We ran r2SCAN on SrIr6SiAs3 (P-6m2) and found that its atomic volume is 15.8 Å³ per atom.
We ran r2SCAN+rVV10 on Ac2BiN (No. 129) and found that its atomic volume is 30.6 Å³ per atom.
When SrNbNiAs2 (No. 119) is calculated with r2SCAN, the atomic volume is 20.9 Å³ per atom.
When La12Co6Ni (Im-3) is calculated with r2SCAN, the atomic volume is 26.7 Å³ per atom.
When KAgHfS3 (No. 11) is calculated with r2SCAN, the atomic volume is 23.5 Å³ per atom.
We ran r2SCAN+rVV10 on CoTi4Te4 (No. 72) and found that its atomic volume is 25.2 Å³ per atom.
When CsZnUTe3 (No. 63) is calculated with r2SCAN+rVV10, the atomic volume is 37.2 Å³ per atom.
When RuAu5Zn6 (No. 65) is calculated with r2SCAN, the atomic volume is 15.2 Å³ per atom.
We ran r2SCAN on ScHfPTe (R3m) and found that its atomic volume is 21.3 Å³ per atom.
When LaCuPuS4 (P-1) is calculated with r2SCAN, the atomic volume is 21.3 Å³ per atom.
We ran r2SCAN on BaPt6Al12 (R-3m) and found that its atomic volume is 17.4 Å³ per atom.
We ran r2SCAN+rVV10 on NiBr2F8 (No. 2) and found that its atomic volume is 15.2 Å³ per atom.
We ran r2SCAN+rVV10 on NbBr3Cl (No. 12) and found that its atomic volume is 27.6 Å³ per atom.
When Sc4IrCu2Ga (No. 166) is calculated with r2SCAN, the atomic volume is 17.3 Å³ per atom.
When Fe4P3 (No. 12) is calculated with r2SCAN, the atomic volume is 11.7 Å³ per atom.
When Ca4La2Sb3O2 (No. 139) is calculated with r2SCAN+rVV10, the atomic volume is 25.8 Å³ per atom.
We ran r2SCAN on TaNb4Mo3 (No. 123) and found that its atomic volume is 17.0 Å³ per atom.
When TmYb2(BO3)2 (No. 12) is calculated with r2SCAN, the atomic volume is 11.2 Å³ per atom.
When Au4GeBi5 (No. 12) is calculated with r2SCAN+rVV10, the atomic volume is 25.5 Å³ per atom.
When Ta2VSe2S4 (Cm) is calculated with r2SCAN+rVV10, the atomic volume is 20.2 Å³ per atom.
We ran r2SCAN on CuCoCr4S8 (No. 216) and found that its atomic volume is 17.1 Å³ per atom.
We ran r2SCAN on Zr4C3N (No. 166) and found that its atomic volume is 12.8 Å³ per atom.
We ran r2SCAN on Li2NpMoO6 (No. 146) and found that its atomic volume is 11.4 Å³ per atom.
When Y2Pt8P (Amm2) is calculated with r2SCAN, the atomic volume is 17.9 Å³ per atom.
When Tl4ZrS4 (No. 2) is calculated with r2SCAN+rVV10, the atomic volume is 26.3 Å³ per atom. Experimentally, Tl4ZrS4 (P-1) has a volume of 26.31 Å³/atom (296 K, diffraction).
We ran r2SCAN on Li4HoSc3Se8 (No. 166) and found that its atomic volume is 21.2 Å³ per atom.
We ran r2SCAN+rVV10 on Rb2VSe5 (No. 5) and found that its atomic volume is 32.1 Å³ per atom.
We ran r2SCAN on LaPdGa6 (No. 123) and found that its atomic volume is 19.0 Å³ per atom.
When LiRa4Sb3O12 (No. 229) is calculated with r2SCAN, the atomic volume is 14.7 Å³ per atom.
When C7H9BrCuN (C2/c) is calculated with r2SCAN+rVV10, the atomic volume is 10.1 Å³ per atom. In experiments on it, the volume is 11.06 Å³/atom (298 K, diffraction).
We ran r2SCAN on V4Mn3Ni (No. 47) and found that its atomic volume is 13.0 Å³ per atom.
We ran r2SCAN on scheelite ytterbium orthophosphate and found that its atomic volume is 10.5 Å³ per atom. Experiment gives YbPO4 (I41/amd) a volume of 11.52 Å³/atom (diffraction).